Computed values

Na₃BiS₄ [I4̄2m, tetragonal]; HSE (remark: without LO-TO splitting); highest Γ-point phonon frequency: 336 cm^-1
TiIr₂ [Cmmm, orthorhombic]; PBEsol+SOC; density of states within about 0.2 eV of the Fermi energy: 0.624 states/eV per atom
HfSiC2 [P63mc]; DD-r2SCANH; calculated lowest direct band-gap energy E_dir: 1.862 eV
As₂Se₃ [P3̄m1, trigonal]; HSE03; calculated lowest direct band-gap energy E_dir: 0.806 eV; vs expt.: As2Se3 (phase not stated): smallest direct gap = 2.0 eV (single crystal, 300 K, optical absorption)
W₂Ru₂CN [Pm, monoclinic]; vdW-DF2; volume per atom: 12.9 Å3/atom
TiPt₂Se₅Te [Cm, monoclinic], at p = 6 GPa; r2SCAN+D3(BJ); density of states within about 0.2 eV of the Fermi energy: 0.158 states/eV per atom
NiCo₂SiGe [P6̄m2, hexagonal]; HSE; volume per atom: 11.9 Å3/atom
Rb2AsOF5 [I4mm]; SCAN (remark: doubtful: it includes the strain energy of another functional's geometry); formation energy per atom: -2.56 eV atom⁻¹
ScTiNi₄ [F4̄3m, cubic]; GGA-PBEsol; bulk modulus B0: 180 GPa
ScTa₂Ru₃ [P4/mmm, tetragonal]; LAK; formation energy per atom: -0.63 eV atom⁻¹
MgZrRu₄ [F4̄3m, cubic], +2% equibiaxial strain in (001); GGA-PBEsol; lowest Γ-point phonon frequency excluding acoustic modes (imaginary reported as negative): 77.53 cm^-1
Ti₃Fe₆InGa₂ [Immm, orthorhombic]; r²SCAN (remark: doubtful); formation energy per atom: -0.14 eV atom⁻¹
KLaO2 [P63/mmc]; GGA-PBEsol (remark: without LO-TO splitting); highest Γ-point phonon frequency: 433 cm^-1
RbCd₄P₂Bi [R3̄m, rhombohedral]; GGA-PBEsol; lowest Γ-point phonon frequency excluding acoustic modes (imaginary reported as negative): 25.46 cm^-1
ZrSi2 [Cmmm]; HSE12s (remark: doubtful: it includes the strain energy of another functional's geometry); energy per atom referenced to the Cmcm structure: 107.8 meV/atom
Mg₅Se₂Te₃ [R3m, rhombohedral]; r²SCAN; volume per atom: 30.7 Å3/atom
Al₇As₅Sb₂ [R3m, rhombohedral], at p = 1.5 GPa; optB86b-vdW; calculated lowest direct band-gap energy E_dir: 0.751 eV
Zr₂W [C2/m, monoclinic]; GGA-PBEsol (remark: without LO-TO splitting); highest Γ-point phonon frequency: 194 cm^-1
GeSiC2 [P-6m2], at 3 GPa; r2SCAN+D3(BJ); volume per atom: 13.8 Å3/atom
Pb₃Zn₃SeTe₅ [P3m1, trigonal], at p = 1.5 GPa; B1WC; volume per atom: 32.4 Å3/atom
GaAl2N3 [P4/nmm], -1.2% biaxial strain in the (110) plane; r²SCAN; strain energy: 3.799 meV/atom; ⟨σ∥⟩ (tension positive): -5.854 GPa
ε-InSe [P-6m2], +0.8% uniaxial strain along [0001]; HSE06+D3; calculated lowest direct band-gap energy E_dir: 1.278 eV; vs expt.: unstrained InSe (P-6m2): band gap = 1.31 eV (4 K, near-band-edge photoluminescence peak)
NbN [Fm-3m]; GGA-PBEsol; volume per atom: 10.5 Å3/atom; vs expt.: volume = 10.57 Å³/atom (diffraction)
Ca2PtH4 [I4/mmm]; r²SCAN; volume per atom: 12.1 Å3/atom
SrNi2As2 [I4/mmm]; PBEsol+DMFT; largest lasting magnetic moment of any d shell in the paramagnetic regime: 0.063 Bohr magnetons; largest instantaneous d-shell magnetic moment: 0.966 Bohr magnetons; quasiparticle mass renormalisation: 1.272
Mg₂BiS [R3̄m, rhombohedral]; AM05+SOC; density of states within about 0.2 eV of the Fermi energy: 0.232 states/eV per atom
Li₃PSe₄ [Pmn2₁, orthorhombic], at p = 6 GPa; GGA-PBEsol (remark: doubtful: two programs disagree under PBEsol); calculated lowest direct band-gap energy E_dir: 1.747 eV
AgNbWAl₉ [Fmm2, orthorhombic]; r²SCAN; density of states within about 0.4 eV of the Fermi energy: 0.311 states/eV per atom
Ga₃InAs₂Sb₂ [Pmm2, orthorhombic]; r²SCAN; calculated density: 5.474 g/cm^3; mean distance to the closest neighbouring atom: 2.560 Å; lattice parameter along the a axis: 4.236 Å; b: 4.258 Å; lattice parameter c: 12.06 Å; In-site bond length averaged over the 4 nearest neighbours: 2.708 Å
CaScCu2Pb2 [P-3m1]; r2SCAN-L; formation energy per atom: -0.32 eV atom⁻¹
Sr₆Cu₂AuBi₃ [Immm, orthorhombic]; GGA-PBEsol (remark: without LO-TO splitting); highest Γ-point phonon frequency: 132 cm^-1
RuAgZn₂ [P4/mmm, tetragonal]; HSE; bulk modulus B0: 150 GPa